Simulation summary

Formula  Space group  System  Theory  Remark  Result  lab value
Rb4PbBr6  R-3c  neutral vacancy on the bromine sublattice (V_Br), supercell of 44 atoms  DD-RSH-CAM  doubtful  calculated largest energy gap near the Fermi level 2.972 eV  -
TiS3  P21/m  Sr substituting for Ti, 1 in 8  HSE06+D3(BJ)  -  calculated largest energy gap near the Fermi level 0.858 eV; calculated energy of the lowest unoccupied state relative to the highest occupied state 0.858 eV  undoped TiS3 (P21/m): optical gap 1.0 eV (rounded literature value)
BaPbOsO6  P312  neutral oxygen interstitial (O_i), supercell of 27 atoms  DFT (PBEsol)  -  calculated largest energy gap near the Fermi level 0.661 eV; calculated energy of the lowest unoccupied state relative to the highest occupied state 0.661 eV  -
Cd3ZnSe4  P-43m  -  DFT-LDA  -  calculated largest energy gap near the Fermi level 0.710 eV; calculated energy of the lowest unoccupied state relative to the highest occupied state 0.710 eV  -
SiC2N4  Pn-3m  -  PBE0  -  calculated largest energy gap near the Fermi level 6.305 eV; calculated energy of the lowest unoccupied state relative to the highest occupied state 6.305 eV  -
Sc3In3Ga2N8  P2/m  Sn substituting for Ga (site 2 of 2), 1 in 4  r2SCAN meta-GGA  -  calculated largest energy gap near the Fermi level 1.238 eV; calculated energy of the lowest unoccupied state relative to the highest occupied state 0.000 eV  -
YWN3  P2_1/m  -  HSE06 hybrid DFT  -  calculated largest energy gap near the Fermi level 2.506 eV; calculated energy of the lowest unoccupied state relative to the highest occupied state 2.506 eV  -
Ga4PAs2Sb  Pm  neutral vacancy on the antimony sublattice (V_Sb), supercell of 32 atoms  HSE12s  -  calculated largest energy gap near the Fermi level 0.298 eV; calculated energy of the lowest unoccupied state relative to the highest occupied state 0.000 eV; largest single-site spin moment (m_max) 0.111 μB  -
MoSTe  Pnma  selenium dopant on a sulfur site (Se_S), 1 out of 8  DFT-LDA  -  calculated largest energy gap near the Fermi level 0.744 eV; calculated energy of the lowest unoccupied state relative to the highest occupied state 0.744 eV  -
MgAl2O4  I41/amd  Se substituting for Mg, 1 in 4  PBE0-1/3  -  calculated largest energy gap near the Fermi level 4.967 eV; calculated energy of the lowest unoccupied state relative to the highest occupied state 4.967 eV  -
pyrite-type GeN2  -  arsenic dopant on a nitrogen site (As_N), doped with 12.5% arsenic  PBEsol+D3  -  calculated largest energy gap near the Fermi level 0.783 eV; calculated energy of the lowest unoccupied state relative to the highest occupied state 0.783 eV  -
Sn5S8Se2  P-3m1  germanium dopant on a tin site (Ge_Sn) (site 1 of 3), 1 out of 15  rVV10  -  calculated largest energy gap near the Fermi level 0.491 eV; calculated energy of the lowest unoccupied state relative to the highest occupied state 0.491 eV  undoped SnS1.6Se0.4 (alloy, P-3m1): band gap 1.9 eV (300 K, piezoreflectance)
GaSF  Pnnm  -  GW (G0W0@r2SCAN)  -  calculated largest energy gap near the Fermi level 5.280 eV; calculated energy of the lowest unoccupied state relative to the highest occupied state 5.280 eV  -
GaAl3Sb4  I-42m  bismuth dopant on an antimony site (Bi_Sb), 1 out of 20  HSE06 hybrid DFT  -  calculated largest energy gap near the Fermi level 1.393 eV; calculated energy of the lowest unoccupied state relative to the highest occupied state 1.393 eV  -
Zn3AsBr2I  Pm  -  HSE06 hybrid DFT  -  calculated largest energy gap near the Fermi level 2.350 eV; calculated energy of the lowest unoccupied state relative to the highest occupied state 2.350 eV  -
Y3SbO7  Cmcm  hafnium dopant on an yttrium site (Hf_Y) (8-fold site), 1 out of 12  r2SCAN0  -  calculated largest energy gap near the Fermi level 3.532 eV; calculated energy of the lowest unoccupied state relative to the highest occupied state 1.738 eV; total magnetic moment per cell 1 μB; largest single-site spin moment (m_max) 0.213 μB  -